orthorhombic Sc4As3Sb (Cmmm) was studied in DFT-HSE06 (remark: doubtful: it includes the strain energy of another functional's geometry), where its energy of formation equals -1.46 eV/atom.
Within PET-MAD-S 1.6 (machine-learned potential), beta-HfMo2O8 (+2% isotropic strain within the (001) plane) (remark: without LO-TO splitting) is found to have a top optical phonon of 976 cm-1.
rhombohedral In2CO (R-3m) was studied in BEEF-vdW, where its volume equals 15.5 Å³/atom.
Within SevenNet-l3i5 (machine-learned potential), orthorhombic WRu2VC4 (Pmm2) is found to have an energy of formation of 0.17 eV/atom.
Within DFT-r2SCAN, L10 MnPd (P4/mmm) (+1% biaxial strain in the (001) plane, other dimensions held) is found to have a calculated band gap of 0.00 eV.
Within DFT-PBEsol, tetragonal Zn2STe (P-4m2) (under uniaxial strain of +0.8% in the [001] direction) is found to have a volume of 23.4 Å³/atom.
Within HISS, hexagonal Ti3W3Ge2Si (P-62m) is found to have a volume of 15.1 Å³/atom.
Within DFT (LDA), Ti2SiC (P4/mmm) is found to have a density of states within about 0.2 eV of the Fermi level of 0.206 states/eV per atom, a mean Fermi velocity of 3.339 10⁵ m/s, a shear modulus (Hill average) of 91.74 GPa, a Young's modulus (Hill average) of 235.1 GPa, an elastic constant C11 of 310.2 GPa and an elastic constant C12 of 161.2 GPa.
In2BP3 (I-4m2) (-1.5% biaxial strain in the (001) plane, other dimensions held) was studied in DFT-PBEsol, where its energy relative to the unstrained cell equals 5.570 meV/atom and its mean in-plane stress, positive in tension equals -2.912 GPa.
Within DFT-r2SCAN, tetragonal Al3P2Sb (P-4m2) (remark: doubtful) is found to have a lattice thermal conductivity along the c axis at 300 K of 12.89 W/(m K).
Within DFT-PBEsol, MoAl2 (P4/mmm) is found to have a density of states within about 0.2 eV of the Fermi level of 0.492 states/eV per atom, a mean Fermi velocity of 4.279 10⁵ m/s, a Drude plasma energy (mean over directions) of 3.860 eV, a Drude plasma energy (in the basal plane) of 3.963 eV, a Drude plasma energy (along c) of 3.646 eV and a resistivity times mean free path, ρλ (mean over directions) of 15.44 10⁻¹⁶ Ω m².
Within rSCAN, CeFeGe3 (I4mm) (+2% uniaxial strain along [001]) is found to have an energy relative to the unstrained cell of 2.820 meV/atom and a uniaxial stress, positive in tension of 3.007 GPa.
monoclinic Ti3WSSe7 (Pm) was studied in DFT (LDA), where its density of states within about 0.4 eV of the Fermi level equals 0.577 states/eV per atom.
orthorhombic GaIn4P2As3 (Imm2) ((001)-plane biaxial strain: +3%, cell clamped out of plane) was studied in SevenNet-l3i5+D3(BJ) (machine-learned potential), where its energy relative to the unstrained cell equals 18.40 meV/atom and its mean in-plane stress, positive in tension equals 3.459 GPa.
Within WC, monoclinic Mo2SiGe (P2/m) is found to have a density of states within about 0.2 eV of the Fermi level of 0.826 states/eV per atom and a mean Fermi velocity of 5.271 10⁵ m/s.
trigonal Cd2Be2SSe3 (P3m1) was studied in GW (G0W0 from HSE06), where its calculated smallest direct gap equals 2.555 eV.
tetragonal La2Mn2O3S2 (I4/mmm) was studied in DFT-PBEsol (remark: not the ground state), where its bulk modulus equals 79 GPa.
Within DFT-r2SCAN, Ga3P2As (I-4m2) (-3% biaxial strain in the (001) plane) is found to have a volume of 20.3 Å³/atom.
Mg2SnSiN4 (I-42m) (at 4 GPa) was studied in TASK, where its calculated smallest direct gap equals 3.155 eV.
cubic PtAuAl2 (Fm-3m) was studied in TM, where its energy of formation equals -0.55 eV/atom.
cubic B4As3N (P-43m) was studied in GFN1-xTB (tight binding), where its energy of mixing from BN and BAs in the F-43m structure equals 403.0 meV/atom.
rock-salt InN (under uniaxial strain of -1% in the [111] direction) was studied in PET-OMAD-S (machine-learned potential), where its lowest optical phonon at the zone centre (negative if imaginary) equals 296.5 cm⁻¹.
Within HSE12s, FeMn3B2 (Fmm2) is found to have a calculated band gap of 0.00 eV.
PbSiS2Se2 (C2) was studied in DFT-HSE06, where its calculated smallest direct gap equals 1.695 eV and its hole mass (harmonic mean over directions) equals 0.697 m_e.
tetragonal Mn2FeGa (P4/mmm) was studied in DFT-PBEsol, where its bulk modulus equals 188 GPa.
2H-TaSe2 was studied in rVV10, where its lowest optical phonon at the zone centre (negative if imaginary) equals 15.96 cm⁻¹.
monoclinic LaAuInGa2 (C2) was studied in r²SCAN+SOC, where its calculated band gap equals 0.00 eV.
Within DFT-PBEsol, LiHfIrSn (F-43m) is found to have a lowest optical phonon at the zone centre (negative if imaginary) of 150.2 cm⁻¹, a mean electronic relative permittivity of 16.02, a long-wavelength refractive index (mean over directions) of 4.003 and a birefringence (extraordinary less ordinary index) of 0.000.
Within DFT-HSE06, rhombohedral Ba2MgCu (R3m) is found to have a density of states within about 0.2 eV of the Fermi level of 0.744 states/eV per atom and a mean Fermi velocity of 4.342 10⁵ m/s.
Within DFT (LDA), monoclinic FeNi2Te4 (C2/m) (at 10 gigapascals) is found to have a volume of 17.7 Å³/atom.
Measurements on CuGaO2 (R-3m) find a band gap of 2.55 eV (powder, optical absorption). Within r²SCAN50, delafossite CuGaO2 (R-3m) is found to have a calculated band gap of 5.85 eV.
cubic Y6AlSnC2 (Fm-3m) was studied in WC, where its volume equals 22.6 Å³/atom.